| Compound | Space group | Functional | E_form [eV per atom] | experimental value |
|---|---|---|---|---|
| HgPt₂Se₃ | P3̄m1, no. 164 | r2SCAN+rVV10 | -0.42 | - |
| CuTe₅ | Cmcm, no. 63 | r2SCAN+rVV10 | 0.04 | - |
| Sc2O3 | R-3c | r2SCAN | -3.82 | Sc2O3 (Ia-3): formation enthalpy = -1906.7 kJ/mol (298 K) |
| Pd3S4 | Pm-3n | r2SCAN | -0.13 | - |
| Ba3Tb4O9 | R32 | r2SCAN | -3.45 | - |
| Zn₃As₂ | I4₁/acd, no. 142 | r2SCAN+rVV10 | -0.20 | formation enthalpy = -136.4 kJ/mol, or -0.2827 eV/atom (emf of a molten-salt cell) |
| CuGe2AsTe | P21/c | r2SCAN+rVV10 | -0.02 | - |
| PbSnW2O8 | P21 | r2SCAN+rVV10 | -2.04 | - |
| Bi2Hg3TaF12 | P-1 | r2SCAN+rVV10 | -2.45 | - |
| PaBeCSb | P4/nmm, no. 129 | r2SCAN | -0.32 | - |
| ZnBe₃Te₄ | Pmn2₁, no. 31 | r2SCAN | -0.48 | - |
| Sr₄CdSi₇ | Fmm2, no. 42 | r2SCAN | -0.40 | - |